How well do first-principles methods describe TmOI (P4/nmm)?

Volume: expt.: 23.08 Å³/atom (diffraction); 23.22 Å³/atom (diffraction) | calculated: GGA-PBE 26.04 Å³/atom; vdW-DF-cx 22.4 Å³/atom; r2SCAN+rVV10 22.6 Å³/atom; optB86b-vdW 22.75 Å³/atom; r2SCAN+D4 23 Å³/atom